DFT results

orthorhombic Cu2GeS2Se (space group Imm2) was studied in MACE-MPA-0 (machine-learned potential), where its lowest zone-center optical phonon frequency (negative if imaginary) equals 65.94 cm-1.

hexagonal Ni3N (space group P6322) ((10-10) in-plane biaxial strain of +2.4%, no out-of-plane cell relaxation) was studied in r2SCAN, where its lowest zone-center optical phonon frequency (negative if imaginary) equals 132.2 cm-1.

BaO3 (space group Aea2) (at 2.5 GPa) was studied in PBEsol, where its lowest zone-center optical phonon frequency (negative if imaginary) equals 35.33 cm-1, its mean high-frequency relative permittivity equals 3.334 and its long-wavelength index of refraction (isotropic average) equals 1.826.

D022 TaAl3 (under biaxial strain of -1% in the (100) plane) was studied in r2SCAN, where its lowest zone-center optical phonon frequency (negative if imaginary) equals 169.6 cm-1.

Within rVV10, 1T-PdSe2 (space group P-3m1) is found to have a lowest zone-center optical phonon frequency (negative if imaginary) of 103.5 cm-1.

tetragonal ZnAlBO4 (space group I-4) (under biaxial strain of -0.8% in the (001) plane) was studied in PBEsol, where its lowest zone-center optical phonon frequency (negative if imaginary) equals 182.8 cm-1, its mean high-frequency relative permittivity equals 3.177, its long-wavelength index of refraction (isotropic average) equals 1.782 and its refractive index difference ne − no equals -0.001.

rhombohedral ordered In0.4Ga0.6P (space group R3m) was studied in PET-OMAD-S (machine-learned potential), where its lowest zone-center optical phonon frequency (negative if imaginary) equals 41.78 cm-1, its average lattice thermal conductivity at 300 K equals 27.02 W/m-K, its phonon thermal conductivity perpendicular to the c-axis at 300 K equals 31.19 W/m-K and its orientation-averaged phonon thermal conductivity at 300 K for isotopically pure material equals 27.79 W/m-K.

Within LDA, tetragonal AgCuAl2Te4 (space group I-42m) is found to have a lowest zone-center optical phonon frequency (negative if imaginary) of 47.58 cm-1.

Within PBEsol, Sb4GaNAs4 (space group I-4) is found to have a lowest zone-center optical phonon frequency (negative if imaginary) of 46.90 cm-1.

orthorhombic ReMoS4 (space group Amm2) was studied in r2SCAN+D3(BJ), where its lowest zone-center optical phonon frequency (negative if imaginary) equals 134.5 cm-1.

Within PET-MAD-S 1.6 (machine-learned potential), tetragonal BaCdGaGe2 (space group I-4m2) (remark: doubtful: it relaxed to a cell whose proportions differ from the given one's by over 8%) is found to have a lowest zone-center optical phonon frequency (negative if imaginary) of 27.31 cm-1.

tetragonal Ag2CuAsS4 (space group I-42m) was studied in HSE06, where its lowest zone-center optical phonon frequency (negative if imaginary) equals 42.31 cm-1.

Within HISS, tetragonal Ti2Co (space group I4/mmm) (at a pressure of 2 GPa) is found to have a lowest zone-center optical phonon frequency (negative if imaginary) of 242.3 cm-1.

Within PET-MAD-S 1.6 (machine-learned potential), Sr5SSe4 (space group I4/mmm) (at 1 GPa) is found to have a lowest zone-center optical phonon frequency (negative if imaginary) of 44.78 cm-1.

rhombohedral Ca2Rh3Zn (space group R-3m) was studied in PET-MAD-S 1.6 (machine-learned potential), where its lowest zone-center optical phonon frequency (negative if imaginary) equals 110.2 cm-1.

orthorhombic HfNbPd4 (space group Pmmm) was studied in PBEsol, where its lowest zone-center optical phonon frequency (negative if imaginary) equals 92.58 cm-1.

Cs2NaCdF6 (space group Fm-3m) (at 4 GPa) was studied in PBEsol, where its lowest zone-center optical phonon frequency (negative if imaginary) equals 76.52 cm-1.

Rh2ZnSi (space group P4/mmm) was studied in PBEsol, where its lowest zone-center optical phonon frequency (negative if imaginary) equals 94.78 cm-1.

PtAgC4N4 (space group Cmcm) (on the lattice of NiAgC4N4) was studied in r2SCAN+D3(BJ), where its lowest zone-center optical phonon frequency (negative if imaginary) equals -154.3 cm-1.

Within PET-OMAD-S+D3(BJ) (machine-learned potential), 3R-WS2 (space group R3m) (+3% shear strain between [1-100] and [11-20]) is found to have a lowest zone-center optical phonon frequency (negative if imaginary) of 288.4 cm-1, an average lattice thermal conductivity at 300 K of 119.7 W/m-K, a phonon thermal conductivity perpendicular to the c-axis at 300 K of 176.2 W/m-K, a κL,c(300 K) of 6.466 W/m-K and an orientation-averaged phonon thermal conductivity at 300 K for isotopically pure material of 153.0 W/m-K. Measurements on unstrained WS2 (P63/mmc) find a thermal conductivity of 53 W/(m K) (bilayer), a thermal conductivity of 124 W/(m K) (in the basal plane, 295 K) and a thermal conductivity of 1.7 W/(m K) (along c, 295 K).

Within PET-MAD-S 1.6+D3(BJ) (machine-learned potential), orthorhombic BaCu2GeSe4 (space group I222) (under biaxial strain of +1.5% in the (001) plane) is found to have a lowest zone-center optical phonon frequency (negative if imaginary) of -25.24 cm-1.

Mg4ZnCd3Hg4 (space group P-43m) was studied in PET-OMAD-S (machine-learned potential), where its lowest zone-center optical phonon frequency (negative if imaginary) equals 10.80 cm-1.

Within BEEF-vdW, orthorhombic BaMg3O4 (space group Cmmm) is found to have a lowest zone-center optical phonon frequency (negative if imaginary) of -125.0 cm-1.

tetragonal TlAlS2 (space group I4/mcm) was studied in PBEsol, where its lowest zone-center optical phonon frequency (negative if imaginary) equals -50.94 cm-1.

Within PBEsol, cubic ordered Ta0.5Nb0.5V2 (space group F-43m) is found to have a lowest zone-center optical phonon frequency (negative if imaginary) of 162.5 cm-1.

Within MACE-MPA-0 (machine-learned potential), tetragonal Pt3Cu (space group I4/mmm) is found to have a lowest zone-center optical phonon frequency (negative if imaginary) of 88.68 cm-1.

tetragonal HfSn3O8 (space group P-4m2) (ε = -1.5% along [001], all other strain components zero) was studied in r2SCAN, where its lowest zone-center optical phonon frequency (negative if imaginary) equals 43.58 cm-1, its mean high-frequency relative permittivity equals 3.757, its long-wavelength index of refraction (isotropic average) equals 1.938 and its refractive index difference ne − no equals 0.021.

Within HSE03, MoNiAl2 (space group Fm-3m) (+1% biaxial strain in the (001) plane) is found to have a lowest zone-center optical phonon frequency (negative if imaginary) of 186.4 cm-1.

cubic Be4IrTl (space group F-43m) was studied in PET-OMAD-S (machine-learned potential), where its lowest zone-center optical phonon frequency (negative if imaginary) equals 137.0 cm-1.

monoclinic Cu2CdGeSTe3 (space group Cm) was studied in PBEsol, where its lowest zone-center optical phonon frequency (negative if imaginary) equals 44.30 cm-1.

Within rVV10, rhombohedral Bi4Te3 (space group R-3m) is found to have a lowest zone-center optical phonon frequency (negative if imaginary) of 15.28 cm-1.

Within HSE06, rock-salt HfN (space group Fm-3m) (+5.4% shear strain between [110] and [001]) is found to have a lowest zone-center optical phonon frequency (negative if imaginary) of 504.2 cm-1.